| formula | space group | case | theory | remark | result | experiment |
|---|---|---|---|---|---|---|
| SiPb | #186 | at 2 GPa | DFT-r2SCAN | - | average volume per atom 28.7 Å3/atom | - |
| TaNb₃P₄ | #5 | +2% uniaxial strain along [100] | DFT (LDA) | - | average volume per atom 15.5 Å3/atom | - |
| TiLi₃ | #221 | - | MACE-MPA-0 (machine-learned potential) | - | average volume per atom 18.0 Å3/atom | - |
| PtNi₂Si₆ | #164 | on the lattice of CoNi2Si6 | PW91 | - | density of states N(E) averaged over approximately EF ± 0.2 eV 0.263 states/eV per atom | - |
| PbSi₅C₆ | #157 | - | PET-OMAD-S+D3(BJ) (machine-learned potential) | - | modulus of rigidity (Hill average) 151.1 GPa; VRH Young's modulus 362.7 GPa; c11 421.0 GPa; c12 116.0 GPa; c13 60.73 GPa; c33 498.0 GPa | - |
| CdZnS₂ | #160 | - | DFT-PBE | - | directionally averaged hole effective mass (harmonic mean) 0.343 m_0 | - |
| Ba₂Nb₂O₇ | #36 | - | DFT-PBE | doubtful: it includes the strain energy of another functional's geometry | ΔEf -2.90 eV atom⁻¹ | - |
| VPtSi | #216 | on the lattice of TaPtSi | DFT-PBE | - | density of states N(E) averaged over approximately EF ± 0.2 eV 0.887 states/eV per atom; mean magnitude of the group velocity on the Fermi surface 1.373 10⁵ m/s; spin polarization near EF 99.90 %; maximum atom-resolved spin moment 1.027 μ_B | - |
| TlIn | R-3m | - | WC | - | calculated E_gap 0.00 eV | TlIn (phase not stated): band gap 0 eV (a metal, no gap) |
| anatase HfO₂ | #141 | -1% biaxial strain in the (001) plane | DFT-r2SCAN | - | calculated minimum direct band gap 5.345 eV | unstrained HfO2 (monoclinic, P21/c): smallest direct gap 5.61 eV (powder, 300 K, diffuse reflectance) |
| Zr₂PtNi | #123 | - | DFT-PBEsol | - | calculated E_gap 0.00 eV | - |
| Ta₃Nb₄C₇ | #12 | - | MACE-MPA-0 (machine-learned potential) | - | average volume per atom 11.3 Å3/atom | - |
| LiNbO3-type ZnGeO₃ | - | +2% biaxial strain in the (10-10) plane, other dimensions held | HSE06@PBE | - | calculated E_gap 2.57 eV | - |
| BaMnF₄ | #36 | no spin | DFT-r2SCAN | - | average volume per atom 14.2 Å3/atom | BaMnF4 (Cmc21): volume 15.93 Å³/atom (245 K, diffraction) |
| wurtzite BP | P63mc | - | revPBE+D3(BJ) | - | average volume per atom 11.1 Å3/atom | BP (F-43m): volume 11.77 Å³/atom (diffraction) |
| SnSi₃C₂Ge₂ | #6 | -1.6% biaxial strain in the (010) plane | DFT-r2SCAN | - | average volume per atom 16.2 Å3/atom | - |
| BaCaTi₂O₆ | #123 | +1.5% biaxial strain in the (001) plane | optB88-vdW | - | calculated minimum direct band gap 2.045 eV | - |
| GdCo₅ | #191 | - | MACE-MPA-0 (machine-learned potential) | - | ΔEf -0.09 eV atom⁻¹ | - |
| Bi₂Sb₂SeTe₅ | #160 | - | MACE-MPA-0+D3(BJ) (machine-learned potential) | without LO-TO splitting | top zone-centre optical mode 182 1/cm | - |
| BaSrHfTiO₆ | #47 | - | DFT-r2SCAN | - | calculated minimum direct band gap 2.930 eV | - |
| MgCdZn₂S₄ | #6 | - | DFT-PBEsol | - | effective mass of electrons 0.18 m_0 | - |
| NaSbO₂ | #99 | +1% biaxial strain in the (110) plane | HSE06@PBE | - | calculated E_gap 1.59 eV | - |
| MgCdC₁₂ | #191 | - | DFT-PBE | doubtful | density of states N(E) averaged over approximately EF ± 0.4 eV 0.142 states/eV per atom | - |
| BaPbO₃ | #74 | - | PET-OMat-S (machine-learned potential) | - | average volume per atom 16.5 Å3/atom | volume 15.44 Å³/atom (diffraction) |